r2SCAN meta-GGA predicts that Mo2C (P-31m) has an intraband plasma frequency Ω$_p$ of 4.7 eV, an rms Fermi velocity √⟨v_F²⟩ of 0.41 ×10⁶ m/s, a sum of the spin-up and spin-down DOS at the Fermi energy of 0.64 per eV per atom, a dimensionless electron–phonon coupling (EPC) strength λ of 1.03, a transport electron-phonon coupling constant of 1.01 and an energy below which phonons contribute 50% of the transport coupling constant λ$_{tr}$ of 19 meV. In the lab, Mo2C (Pbcn) shows an electron–phonon coupling constant of 0.51 (polycrystal, by McMillan's formula, inverted McMillan formula).

r2SCAN meta-GGA predicts that VZrP (Pnma) has an ω$_p$ (E ∥ a) of 2.9 eV, a Drude plasma frequency along b of 2.5 eV and a plasma frequency ω$_p$ along c of 2.8 eV.

r2SCAN meta-GGA gives NiScC$_2$ (P4/nmm) an intraband plasma frequency Ω$_p$ of 3.9 eV, an rms Fermi velocity √⟨v_F²⟩ of 0.35 ×10⁶ m/s, a sum of the spin-up and spin-down DOS at the Fermi energy of 0.47 per eV per atom, a dimensionless electron–phonon coupling (EPC) strength λ of 0.49, a transport electron-phonon coupling constant of 0.56 and an energy below which phonons contribute 50% of the transport coupling constant λ$_{tr}$ of 34 meV.

r2SCAN meta-GGA predicts that Pt$_2$Nd$_3$ (R$\bar{3}$) has an ω$_p$ (E ∥ a) of 2.1 eV and a plasma frequency ω$_p$ along c of 2.1 eV.

r2SCAN meta-GGA gives TbNi2Si2 (I4/mmm) an ω$_p$ (E ∥ a) of 4.6 eV and a plasma frequency ω$_p$ along c of 6.0 eV.

r2SCAN meta-GGA gives AuBaGe$_3$ (I4mm) an ω$_p$ (E ∥ a) of 5.8 eV and a plasma frequency ω$_p$ along c of 2.4 eV.

r2SCAN meta-GGA predicts that Ca$_2$N (dicalcium nitride) (R$\bar{3}$m) has an ω$_p$ (E ∥ a) of 3.4 eV and a plasma frequency ω$_p$ along c of 0.88 eV. Measurements on Ca2N (R-3m) find a plasma energy of 2.78 eV (Drude-Lorentz fit to reflectivity).

r2SCAN meta-GGA predicts that AuPtPdTi (I$\bar{4}$m2) has an ω$_p$ (E ∥ a) of 3.8 eV and a plasma frequency ω$_p$ along c of 4.9 eV.

r2SCAN meta-GGA gives trigonal erbium aluminum germanide (ErAl2Ge2) (P-3m1) an ω$_p$ (E ∥ a) of 5.9 eV and a plasma frequency ω$_p$ along c of 1.8 eV.

r2SCAN meta-GGA gives Al$_3$Ag$_5$ (C2/m) an intraband plasma frequency Ω$_p$ of 6.7 eV, an rms Fermi velocity √⟨v_F²⟩ of 1.09 ×10⁶ m/s, a sum of the spin-up and spin-down DOS at the Fermi energy of 0.24 per eV per atom, a dimensionless electron–phonon coupling (EPC) strength λ of 0.28, a transport electron-phonon coupling constant of 0.29 and an energy below which phonons contribute 50% of the transport coupling constant λ$_{tr}$ of 12 meV.

r2SCAN meta-GGA gives MnP-type ZrTe (Pnma) an ω$_p$ (E ∥ a) of 2.1 eV, a Drude plasma frequency along b of 2.2 eV and a plasma frequency ω$_p$ along c of 1.6 eV.

r2SCAN meta-GGA gives RhLaSi (P2$_1$3) an intraband plasma frequency Ω$_p$ of 2.2 eV, an rms Fermi velocity √⟨v_F²⟩ of 0.38 ×10⁶ m/s, a sum of the spin-up and spin-down DOS at the Fermi energy of 0.29 per eV per atom, a dimensionless electron–phonon coupling (EPC) strength λ of 0.32, a transport electron-phonon coupling constant of 0.31 and an energy below which phonons contribute 50% of the transport coupling constant λ$_{tr}$ of 11 meV.

r2SCAN meta-GGA predicts that SnCo$_3$Ge$_2$ (P6/mmm) has an intraband plasma frequency Ω$_p$ of 5.1 eV, an rms Fermi velocity √⟨v_F²⟩ of 0.66 ×10⁶ m/s, an electron–phonon coupling-weighted log-average phonon energy ħω_log of 18 meV, an Allen–Dynes root-mean-square phonon frequency ω$_2$ of 21 meV, a λ⟨(ħω)²⟩ of 110 meV² and a phonon energy at which the cumulative electron-phonon coupling λ(ω) reaches half its total of 17 meV.

r2SCAN meta-GGA predicts that orthorhombic platinum monogermanide has an ω$_p$ (E ∥ a) of 4.4 eV, a Drude plasma frequency along b of 5.0 eV and a plasma frequency ω$_p$ along c of 4.3 eV.

r2SCAN meta-GGA predicts that Ca2Ni3Cu (R-3m) has an intraband plasma frequency Ω$_p$ of 3.6 eV, an rms Fermi velocity √⟨v_F²⟩ of 0.33 ×10⁶ m/s, an electron–phonon coupling-weighted log-average phonon energy ħω_log of 17 meV, an Allen–Dynes root-mean-square phonon frequency ω$_2$ of 18 meV, a λ⟨(ħω)²⟩ of 85 meV² and a phonon energy at which the cumulative electron-phonon coupling λ(ω) reaches half its total of 18 meV.

PBEsol + spin-orbit coupling gives Pd$_2$ThGe$_2$ (I4/mmm) an intraband plasma frequency Ω$_p$ of 4.9 eV, an rms Fermi velocity √⟨v_F²⟩ of 0.62 ×10⁶ m/s, a sum of the spin-up and spin-down DOS at the Fermi energy of 0.45 per eV per atom, a dimensionless electron–phonon coupling (EPC) strength λ of 0.49, a transport electron-phonon coupling constant of 0.49 and an energy below which phonons contribute 50% of the transport coupling constant λ$_{tr}$ of 8.9 meV.

r2SCAN meta-GGA predicts that In$_2$PdLa (Cmcm) has an intraband plasma frequency Ω$_p$ of 3.3 eV, an rms Fermi velocity √⟨v_F²⟩ of 0.34 ×10⁶ m/s, a sum of the spin-up and spin-down DOS at the Fermi energy of 0.85 per eV per atom, a dimensionless electron–phonon coupling (EPC) strength λ of 0.74, a transport electron-phonon coupling constant of 0.75 and an energy below which phonons contribute 50% of the transport coupling constant λ$_{tr}$ of 9.0 meV.

r2SCAN meta-GGA predicts that PdSrSi (P2$_1$3) has an intraband plasma frequency Ω$_p$ of 2.6 eV, an rms Fermi velocity √⟨v_F²⟩ of 0.54 ×10⁶ m/s, a sum of the spin-up and spin-down DOS at the Fermi energy of 0.20 per eV per atom, a dimensionless electron–phonon coupling (EPC) strength λ of 0.17, a transport electron-phonon coupling constant of 0.17 and an energy below which phonons contribute 50% of the transport coupling constant λ$_{tr}$ of 15 meV.

PBEsol + spin-orbit coupling predicts that Pt2Te (P63/mmc) has an intraband plasma frequency Ω$_p$ of 5.4 eV, an rms Fermi velocity √⟨v_F²⟩ of 0.61 ×10⁶ m/s, a sum of the spin-up and spin-down DOS at the Fermi energy of 0.56 per eV per atom, a dimensionless electron–phonon coupling (EPC) strength λ of 0.45, a transport electron-phonon coupling constant of 0.46 and an energy below which phonons contribute 50% of the transport coupling constant λ$_{tr}$ of 11 meV.

r2SCAN meta-GGA gives GaPdY (Pnma) an ω$_p$ (E ∥ a) of 4.1 eV, a Drude plasma frequency along b of 4.1 eV and a plasma frequency ω$_p$ along c of 3.1 eV.

r2SCAN meta-GGA predicts that Zn$_2$Pd$_3$Ba (P6/mmm) has an intraband plasma frequency Ω$_p$ of 4.9 eV, an rms Fermi velocity √⟨v_F²⟩ of 0.78 ×10⁶ m/s, a sum of the spin-up and spin-down DOS at the Fermi energy of 0.29 per eV per atom, a dimensionless electron–phonon coupling (EPC) strength λ of 0.22, a transport electron-phonon coupling constant of 0.21 and an energy below which phonons contribute 50% of the transport coupling constant λ$_{tr}$ of 11 meV.

r2SCAN meta-GGA predicts that Rh$_4$ZrY$_3$ (P4/mmm) has an intraband plasma frequency Ω$_p$ of 4.1 eV, an rms Fermi velocity √⟨v_F²⟩ of 0.51 ×10⁶ m/s, an electron–phonon coupling-weighted log-average phonon energy ħω_log of 11 meV, an Allen–Dynes root-mean-square phonon frequency ω$_2$ of 14 meV, a λ⟨(ħω)²⟩ of 43 meV² and a phonon energy at which the cumulative electron-phonon coupling λ(ω) reaches half its total of 11 meV.

r2SCAN meta-GGA predicts that Al$_5$Ag$_2$Sr (Immm) has an intraband plasma frequency Ω$_p$ of 5.4 eV, an rms Fermi velocity √⟨v_F²⟩ of 0.93 ×10⁶ m/s, an electron–phonon coupling-weighted log-average phonon energy ħω_log of 17 meV, an Allen–Dynes root-mean-square phonon frequency ω$_2$ of 22 meV, a λ⟨(ħω)²⟩ of 160 meV² and a phonon energy at which the cumulative electron-phonon coupling λ(ω) reaches half its total of 19 meV.

PBEsol + spin-orbit coupling predicts that D022 hafnium trialuminide has an intraband plasma frequency Ω$_p$ of 4.8 eV, an rms Fermi velocity √⟨v_F²⟩ of 0.69 ×10⁶ m/s, an electron–phonon coupling-weighted log-average phonon energy ħω_log of 23 meV, an Allen–Dynes root-mean-square phonon frequency ω$_2$ of 28 meV, a λ⟨(ħω)²⟩ of 160 meV² and a phonon energy at which the cumulative electron-phonon coupling λ(ω) reaches half its total of 27 meV.